{"formula": "TiAl", "sg": "P-6m2", "case": "-1% biaxial strain in the (0001) plane", "xc": "LDA", "minimum optical phonon frequency ω_min at the Γ point (imaginary modes negative) [cm⁻¹]": 181.2}
{"formula": "Hf₃Nb₂N₅", "sg": "R-3m", "case": "pressure: 6 GPa", "xc": "r²SCAN", "unit-cell parameter a [Å]": 3.137, "c-axis length [Å]": 38.61, "calculated density [g cm⁻³]": 11.98, "mean nearest-neighbour distance [Å]": 2.215, "shortest N–X distance (X in the first shell) [Å]": 2.196, "d_max from N to its first coordination shell [Å]": 2.240}
{"formula": "Ni3CuAl4", "sg": "P4/mmm", "xc": "PET-OMat-S (machine-learned potential)", "second-order elastic constant C44 [GPa]": 112.7, "Poisson's ratio (Voigt–Reuss–Hill average)": 0.302, "longitudinal wave velocity of the polycrystalline aggregate [km s⁻¹]": 6.360, "aggregate shear-wave velocity V_S [km s⁻¹]": 3.388, "Debye characteristic temperature from elastic data [K]": 488.6}
{"formula": "Sr4Te3Se", "sg": "Pm-3m", "xc": "PBEsol", "minimum optical phonon frequency ω_min at the Γ point (imaginary modes negative) [cm⁻¹]": 48.48, "mean electronic dielectric constant ε_∞": 6.077, "directionally averaged long-wavelength refractive index": 2.465, "double refraction (n_e − n_o)": 0.000}
{"formula": "Pb₄S₂SeTe", "sg": "Pm", "case": "+2.25% biaxial strain in (100), no Poisson relaxation", "xc": "PBE0@PBE", "calculated smallest direct gap [eV]": 1.537}
{"formula": "TiAgAl2", "sg": "P4/mmm", "xc": "PET-OMat-S (machine-learned potential)", "cell volume per atom [Å^3/atom]": 16}
{"formula": "Ga₃P₂N", "sg": "Cc", "xc": "PBE0@PBE", "calculated E_g [eV]": 2.6}
{"formula": "Hf₂Zr₃CN₄", "sg": "R-3m", "xc": "LDA", "average DOS within approximately ±0.2 eV of the Fermi level [states/eV per atom]": 0.301}
{"formula": "EuSrO₂", "sg": "P2/m", "case": "uniaxial strain ε = +1.2% along [001]", "xc": "PBE", "d_max from O to its first coordination shell [Å]": 2.611, "avg. transverse strain ε_T [%]": -0.280}
{"formula": "SnZnSe₂", "sg": "P-6m2", "xc": "rVV10", "cell volume per atom [Å^3/atom]": 31}
{"formula": "TiV₂NbO₈", "sg": "Pm", "xc": "PBE", "total magnetic moment per atom [μB/atom]": 0.2}
{"formula": "GaAl₃As₃Sb", "sg": "Pmm2", "xc": "PBEsol", "cell volume per atom [Å^3/atom]": 24}
{"formula": "ordered CsI₀.₅Br₀.₅", "sg": "R-3m", "xc": "PBE", "cell volume per atom [Å^3/atom]": 55}
{"formula": "Pb2ZrRuO6", "sg": "P4/mmm", "xc": "HSE06", "total magnetic moment per atom [μB/atom]": 0.2}
{"formula": "NiCu₂Al", "sg": "P2/m", "case": "+1% biaxial strain in (001), no Poisson relaxation", "xc": "PBE", "remark": "doubtful", "mean in-plane stress σ_∥ (positive = tensile) [GPa]": 3.539}
{"formula": "AlSb", "sg": "I-4m2", "xc": "LDA", "cell volume per atom [Å^3/atom]": 22, "experimental value": "AlSb (F-43m): volume 28.86 Å³/atom (diffraction)"}
{"formula": "ScHO₂", "sg": "Cmc2₁", "case": "pressure: 4 GPa", "xc": "rev-vdW-DF2", "cell volume per atom [Å^3/atom]": 10}
{"formula": "HfSi2GeO8", "sg": "P-1", "xc": "r²SCAN", "calculated density [g cm⁻³]": 6.521, "mean nearest-neighbour distance [Å]": 1.810, "unit-cell parameter a [Å]": 4.413, "unit cell dimension b [Å]": 5.210, "c-axis length [Å]": 5.210, "Hf-site bond length averaged over the 6 nearest neighbours [Å]": 2.039}
{"formula": "ZrNbN2", "sg": "P3m1", "xc": "LDA", "remark": "doubtful", "c-axis length [Å]": 5.857}
{"formula": "PbCu₂", "sg": "I4/mmm", "xc": "r2SCAN+D3(BJ)", "average DOS within approximately ±0.2 eV of the Fermi level [states/eV per atom]": 0.390, "mean Fermi speed [10⁵ m/s]": 9.708}
{"formula": "Li2W2O7", "sg": "P-1", "case": "+2% biaxial strain in the (001) plane", "xc": "PBEsol", "average electron effective mass [m₀]": 3.37}
{"formula": "Pb₂TiRuO₆", "sg": "Pmm2", "xc": "AM05", "total magnetic moment per atom [μB/atom]": 0.1}
{"formula": "CoFe", "sg": "R-3m", "xc": "PBEsol", "unit-cell parameter a [Å]": 2.435, "c-axis length [Å]": 24.08, "calculated density [g cm⁻³]": 9.246, "mean nearest-neighbour distance [Å]": 2.428, "experimental value": "CoFe (phase not stated): density 8031 kg/m³, or 8.031 g/cm³"}
{"formula": "2H-MoTe2", "sg": "P63/mmc", "case": "at 1 GPa", "xc": "B3PW91", "calculated smallest direct gap [eV]": 2.012, "experimental value": "MoTe2 (P63/mmc): smallest direct gap 1.06 eV (roughly, as the A exciton's energy, at an unstated temperature, by spectroscopic ellipsometry, on exfoliated multilayer flakes)"}